First-principles data

At the GW (G0W0 from PBEsol) level, YAlO3 (Imma, #74) (at 2 GPa) shows a theoretical Eg of 6.47 eV.

According to GGA-PBEsol, delta′-LiAl3 (Pm-3m) (+2.25% shear strain between [001] and [110]) has a theoretical Eg of 0.00 eV.

According to HSE, a two-dimensional crystal of ZrSn3S8 (ε_biax = -2.4% in plane) has a theoretical Eg of 1.61 eV.

According to GW (G0W0 from PBE), ordered K0.5Na0.5I (R-3m, #166) ((0001) plane strained biaxially by -3%) has a theoretical Eg of 5.89 eV.

According to SCAN, Zn4S3O (Cm, #8) ((010) plane strained biaxially by -2.4%) has a theoretical Eg of 1.27 eV.

At the r2SCAN+rVV10 level, ordered ReS1.5Se0.5 (P3m1, #156) (at 1.5 GPa) shows a theoretical Eg of 0.00 eV.

At the PBE0@PBE level, Be3ZnO4 (I-42m, #121) (+1.5% (001) biaxial strain, out-of-plane dimension fixed) shows a theoretical Eg of 6.88 eV.

According to PBE0, Ba2ZrTiO6 (P4/mmm, #123) has a theoretical Eg of 4.41 eV. As measured, Ba2ZrTiO6 (alloy, Pm-3m) has a band gap of 3.3 eV (diffuse reflectance).